DFT results

| compound | symmetry | system | functional | remark | result | expt. |
|---|---|---|---|---|---|---|
| ZrS | P4/nmm | (100)-plane biaxial strain: +2% | MS2 | - | average DOS within approximately ±0.2 eV of the Fermi level 0.629 states/eV per atom; average electron speed at the Fermi level 4.742 10⁵ m/s; E_strain 5.595 meV/atom; average of the two in-plane principal stresses (tension taken as positive) 2.481 GPa | - |
| PbPt3S4 | Pmmm | - | PBE | - | average DOS within approximately ±0.2 eV of the Fermi level 0.405 states/eV per atom | - |
| Ge5Sn3 | Pmm2 | - | LDA | doubtful | average DOS within approximately ±0.2 eV of the Fermi level 0.029 states/eV per atom | - |
| La2PtO4 | I4/mmm | - | optB86b-vdW | doubtful | average DOS within approximately ±0.2 eV of the Fermi level 0.272 states/eV per atom | - |
| Co | Fm-3m | - | PBEsol | - | average DOS within approximately ±0.2 eV of the Fermi level 1.120 states/eV per atom; average electron speed at the Fermi level 3.857 10⁵ m/s; electron spin polarization in an energy window around EF -73.16 %; largest local spin magnetic moment μ_spin 1.690 μB | Co (cubic close-packed (fcc), nanocrystalline, Fm-3m): ordered moment 1.8 μB (film, 21.6 nm, for Co, 300 K, SQUID magnetometry) |
| LiRu2Tl | I4/mmm | - | PBEsol | - | average DOS within approximately ±0.2 eV of the Fermi level 1.318 states/eV per atom; average electron speed at the Fermi level 3.669 10⁵ m/s; electron spin polarization in an energy window around EF -3.29 %; largest local spin magnetic moment μ_spin 0.689 μB | - |
| MnCoSb2As2 | Pm | under 8 GPa | r2SCAN | - | average DOS within approximately ±0.2 eV of the Fermi level 0.372 states/eV per atom; electron spin polarization in an energy window around EF -40.86 %; largest local spin magnetic moment μ_spin 2.308 μB | - |
| PtPdSn8 | C222 | -1% uniaxial strain parallel to [100] | PBE | - | average DOS within approximately ±0.2 eV of the Fermi level 0.350 states/eV per atom; E_strain 0.765 meV/atom; uniaxial stress σ (positive in tension) -0.937 GPa | - |